Calculated properties

BiY2FeO6 (space group R3, #146); r2SCAN+rVV10 (remark: not the ground state); E_form: -2.63 eV atom⁻¹
cesium silver bismuth chloride (Cs2AgBiCl6) (space group P4/mmm, #123), P4/mmm site ordering, fraction of unlike pairs = 33%; PET-MAD-S 1.6+D3(BJ) (machine-learned potential); average volume per atom: 31.9 Å³ per atom; vs expt.: Cs2AgBiCl6 (Fm-3m): volume 31.43 Å³/atom (293 K, diffraction)
PbCu2O2 (space group I41/amd); DFT (PBEsol) (remark: doubtful); hole eff. mass (directional harmonic avg.): 0.940 m₀
Ag3PS4 (space group Pmn21), -3.6% uniaxial strain along [010]; GLLB-SC (remark: doubtful); hole eff. mass (directional harmonic avg.): 0.847 m₀
nitrogen (N) (space group P-1, #2); HSE06+D3(BJ); electron effective mass m*: 1.21 m₀
Ba6SnO8 (space group Fm-3m); N12; bulk modulus: 78 GPa
BaTiRuO6 (space group P-31m, #162); SevenNet-0 (machine-learned potential); average volume per atom: 15.5 Å³ per atom
fluorite-type magnesium fluoride (space group Fm-3m, #225); GAM; average volume per atom: 10.4 Å³ per atom; vs expt.: MgF2 (P42/mnm): volume 10.87 Å³/atom (diffraction)
BeTiIrAl (space group F-43m); PBEsol+DMFT; maximum long-time d-shell magnetic moment in the paramagnetic phase: 0.000 μ_B; max. d-shell μ_inst: 1.611 μ_B
AgAuGa8 (space group C222, #21); rVV10 (remark: doubtful: it includes the strain energy of another functional's geometry); E_form: 0.01 eV atom⁻¹
ZrSeTe (space group C2/m, #12), +1.6% strain along the [010] axis, no transverse cell relaxation; rev-vdW-DF2; electronic DOS in a window of about ±0.2 eV centered on the Fermi energy: 0.161 states/eV per atom; E_strained − E_unstrained: 1.635 meV/atom; applied uniaxial stress (σ > 0 for tension): 1.275 GPa
MnFe7 (space group Im-3m); DFT (PBEsol); average volume per atom: 10.8 Å³ per atom